In the lab, Na (Im-3m) shows a volume of 37.71 Å³/atom (5 K, diffraction).
Q: What does PW91 give for Na (Im-3m)?
A: The volume is 36.4 Å³/atom.

Task: estimate the revPBE result for spinel ZnGa$_2$O$_4$ (Fd-3m).
Answer: calculated band gap 2.67 eV

As measured, YB6 (cubic, Pm-3m) at ambient pressure has a resistivity of 40 μΩ cm.
Q: What does PBEsol give for YB6 (Pm-3m) (at 7.5 GPa)?
A: The phonon-limited resistivity at 300 K is 37.1 μΩ cm.

Task: estimate the PBEsol result for ZrNi2Si2 (Fmmm).
Answer: bulk modulus 185 GPa